At the GGA-PBEsol level, SrGa4 in I4/mmm shows a mean atomic volume of 20.5 A^3/atom. As measured, it has a volume of 21.19 Å³/atom (diffraction). According to revPBE, ordered Nb0.5Ta0.5 in Pm-3m has a mean atomic volume of 18.5 A^3/atom. At the GGA-PBEsol level, Zr4CN3 in P4/mmm shows a mean atomic volume of 12.0 A^3/atom. At the r²SCAN level, NbTaMo2 in Cmmm shows a mean atomic volume of 16.7 A^3/atom. According to LDA, NaCl-type SrO (+0.75% biaxial strain in the (001) plane) has a mean atomic volume of 16.6 A^3/atom. As measured, unstrained SrO (Fm-3m) has a volume of 14.99 Å³/atom (diffraction). At the r²SCAN level, Cs2RbBiCl6 in Fm-3m shows a mean atomic volume of 38.5 A^3/atom. At the GGA-PBEsol level, vacancy-ordered double perovskite Cs2PbCl6 shows a mean atomic volume of 31.3 A^3/atom. In experiments on it, the volume is 31.57 Å³/atom (diffraction). According to GGA-PBE, rock salt PbTe has a mean atomic volume of 35.2 A^3/atom. In experiments on it, the volume is 29.18 Å³/atom (diffraction).